Ge3N8Zr3 (space group C2, #5) was studied in r2SCAN meta-GGA, where its calculated smallest direct gap equals 1.997 eV.
Measurements on SnS1.25Se0.75 (alloy, P-3m1) find an optical gap of 1.71 eV (300 K, piezoreflectance). Within r2SCAN meta-GGA, S5Se3Sn4 (space group R3m, #160) is found to have a calculated smallest direct gap of 0.992 eV.
Experiment gives BN (hexagonal (h-BN), P63/mmc) a smallest direct gap of 6.4 eV (film, 300 K, photocurrent spectroscopy). BN (space group P-6m2, #187) was studied in DFT-LDA, where its calculated smallest direct gap equals 4.279 eV.
Within GW (G0W0 from PBEsol), HfLi2O3 (space group C2/m, #12) (+2% biaxial strain in the (001) plane) is found to have a calculated smallest direct gap of 6.803 eV.
AsO6SbTl6 (space group Cm, #8) was studied in r²SCAN+rVV10, where its calculated smallest direct gap equals 1.510 eV.
LiBeP (space group P4/nmm) was studied in DFT-LDA, where its calculated smallest direct gap equals 1.541 eV.
PbCdSSe (space group P63mc) (-2.25% uniaxial strain along [0001], other dimensions held) was studied in DFT (PBEsol), where its calculated smallest direct gap equals 1.114 eV.
As measured, SiO2 (P42/mnm) has an optical gap of 8.75 eV (single crystal, 290 K, optical absorption threshold). Within DFT-LDA, coesite (SiO2) (space group C2/c) is found to have a calculated smallest direct gap of 5.825 eV.
CdHgS3Zn (space group P3m1, #156) was studied in HSE03 (remark: doubtful: differences from other cells or methods may come from unequal k-meshes, smearings or other settings), where its calculated smallest direct gap equals 1.366 eV.
Within DFT (PBEsol), Al2As6In5P (space group Imm2, #44) (-1.5% biaxial strain in the (001) plane) is found to have a calculated smallest direct gap of 0.254 eV.
Cl3K5Te (space group P-62m, #189) was studied in DFT (PBEsol), where its calculated smallest direct gap equals 0.622 eV.
In experiments on unstrained YPtSb (F-43m), the band gap is 0.16 eV (high-temperature resistivity). YPtSb (space group F-43m) (+2% biaxial strain in the (001) plane, other dimensions held) was studied in HSE06 hybrid DFT, where its calculated smallest direct gap equals 0.625 eV.
In experiments on unstrained CuO2Sc (3-layer polytype, R-3m), the optical gap is 3.88 eV (powder, UV-vis absorption spectra). CuO2Sc (space group P6_3/mmc, #194) (on the lattice of CuGaO2) was studied in GW (G0W0 from PBEsol), where its calculated smallest direct gap equals 2.979 eV.
Within r²SCAN+rVV10, Li2O2Pd (space group Immm, #71) (-0.75% uniaxial strain along [010]) is found to have a calculated smallest direct gap of 2.131 eV.
In the lab, ScNbO4 (monoclinic wolframite-type, P2/c) at ambient pressure shows a band gap of 4.8 eV (powder, UV-vis diffuse reflectance). Within rSCAN, ScNbO4 (space group P-4m2) (at 6 GPa) is found to have a calculated smallest direct gap of 2.623 eV.
GeO4Zr (space group Pmn2_1, #31) (+3% biaxial strain in the (100) plane, other dimensions held) was studied in DFT-LDA, where its calculated smallest direct gap equals 1.488 eV.